[r²SCAN] YCoSb2 (P4/nmm): volume = 22.3 Å³ per atom
[PBEsol] Ba₃RaTe₄ (#221): volume = 42.8 Å³ per atom
[r²SCAN] Ag₂GeS₃ (#36): volume = 22.3 Å³ per atom [experimental value: volume 22.06 Å³/atom (diffraction)]
[HSE06] Fe₆GaGe (#187) (remark: doubtful): volume = 13.1 Å³ per atom